DFT results

Calculations on monoclinic Mo<sub>4</sub>SeTe<sub>7</sub> (space group Pm) (biaxially strained by +1.5% in the (001) plane) with rev-vdW-DF2 (remark: doubtful) yield an average electron effective mass of 0.83 m_0. With SCAN, we obtain for tetragonal SiO<sub>2</sub> (space group I4<sub>1</sub>/amd) a theoretical band-gap energy of 7.18 eV. In the lab, SiO2 (quartz, P3121) shows a band gap of 9.0 eV (approximate). Calculations on tetragonal Sc<sub>2</sub>Ga<sub>2</sub>YN<sub>5</sub> (space group I-4m2) with SevenNet-l3i5 (machine-learned potential) yield a stiffness matrix element C44 of 61.68 GPa, a ν (Hill average) of 0.344, a longitudinal sound velocity v<sub>l</sub> (polycrystalline) of 6.898 km s⁻¹, a transverse sound velocity v<sub>t</sub> of the polycrystalline aggregate of 3.364 km s⁻¹ and a Θ<sub>D</sub> (elastic) of 464.8 K. Calculations on monoclinic Al<sub>3</sub>B<sub>4</sub>N<sub>7</sub> (space group Cm) (4 GPa) with r2SCAN+rVV10 yield a maximum distance from N to its first-shell neighbors of 1.576 angstrom and a relative volume variation of -8.356 %. Calculations on trigonal SnSiO<sub>4</sub> (space group P321) with rigid-ion Morse (force field) (remark: without LO-TO splitting) yield a highest Γ-point phonon frequency of 1046 cm-1. Calculations on orthorhombic Ti<sub>2</sub>IrCo<sub>5</sub> (space group Amm2) with r2SCAN (remark: doubtful: it includes the strain energy of another functional's geometry) yield a ΔH<sub>f</sub> of -0.18 eV per atom. Calculations on rhombohedral HgMgO<sub>2</sub> (space group R3m) with PBEsol (remark: without LO-TO splitting) yield a highest Γ-point phonon frequency of 569 cm-1. With CHGNet 0.3.0 (machine-learned potential), we obtain for trigonal SnSi<sub>2</sub> (space group P3m1) a compression modulus of 65 GPa. Calculations on orthorhombic IrCoNiSi<sub>6</sub> (space group Imm2) with PBE yield a density of electronic states g(E) within roughly 0.2 eV on either side of the Fermi level of 0.274 states/eV per atom. Calculations on β-brass (CuZn) (space group Pm-3m) with LDA yield a stiffness matrix element C44 of 105.2 GPa and a ν (Hill average) of 0.380. Experimentally, it has a C44 of 82.4 GPa (bcc, single crystal, ordered) and a Poisson's ratio of 0.356 (298 K, adiabatic, Hill average of single-crystal elastic constants, ultrasonic). With PBEsol, we obtain for Ta4FeS8 (space group F-43m) a density of electronic states g(E) within roughly 0.4 eV on either side of the Fermi level of 0.606 states/eV per atom, a spin polarization near the Fermi level of -51.98 % and a max. atomic spin moment m<sub>s</sub> of 3.148 Bohr magnetons. With PET-OMAD-S (machine-learned potential), we obtain for Al3B3N4Sb2 (space group Cm) (remark: without LO-TO splitting) a highest Γ-point phonon frequency of 1172 cm-1. With SevenNet-0 (machine-learned potential), we obtain for Sc2GaAl2As5 (space group Imm2) a mean atomic volume of 25.4 Å³/atom. With PBE, we obtain for rhombohedral ScIn<sub>2</sub>AlO<sub>6</sub> (space group R3) a compression modulus of 170 GPa. Calculations on InCuGa2O4 (space group P-6m2) with r2SCAN (remark: doubtful: so small a gap may close between the k-points) yield a theoretical band-gap energy of 0.08 eV. Calculations on monoclinic ZrNbO<sub>4</sub> (space group P2<sub>1</sub>) with MACE-MPA-0 (machine-learned potential) yield a compression modulus of 163 GPa. With LDA, we obtain for KBr (space group Pm-3m) a ΔH<sub>f</sub> of -2.13 eV per atom. Measurements on KBr (Fm-3m) find a formation enthalpy of -393.8 kJ/mol (single crystal, 298.15 K, solution calorimetry). With PBEsol, we obtain for trigonal SnMoS<sub>2</sub>Te<sub>2</sub> (space group P3m1) (remark: doubtful: it includes the strain energy of another functional's geometry) a ΔH<sub>f</sub> of -0.28 eV per atom. With LDA, we obtain for orthorhombic LiFeNbO<sub>4</sub> (space group Imma) (non-spin-polarized) (remark: doubtful: it includes the strain energy of another functional's geometry) an energy relative to the ferromagnetically initialized state of 7.55 meV per Fe atom. With MACE-MPA-0 (machine-learned potential), we obtain for CO2 (space group R32) a mean atomic volume of 9.5 Å³/atom. Experimentally, CO2 (Pa-3) has a volume of 14.82 Å³/atom (150 K, diffraction). Calculations on cubic Co<sub>9</sub>S<sub>8</sub> (space group Fm-3m) (-2% strain applied along the [001] axis) with LAK yield a theoretical band-gap energy of 0.00 eV. Measurements on unstrained Co9S8 (Fm-3m) find a band gap of 0 eV (metallic, no gap). Calculations on tetragonal Th<sub>2</sub>Ge (space group I4/mcm) with PET-MAD-S 1.6 (machine-learned potential) yield a mean atomic volume of 27.0 Å³/atom. Calculations on NiFe (space group P-6m2) with PBEsol yield a mean atomic volume of 10.7 Å³/atom. When NiFe (P4/mmm) is measured, the volume is 11.49 Å³/atom (diffraction). Calculations on tetragonal Ca<sub>2</sub>TiZrO<sub>6</sub> (space group P4/mmm) (4.5 GPa) with PBEsol (remark: doubtful) yield a reciprocal of the direction-averaged inverse hole effective mass of 1.394 m_0.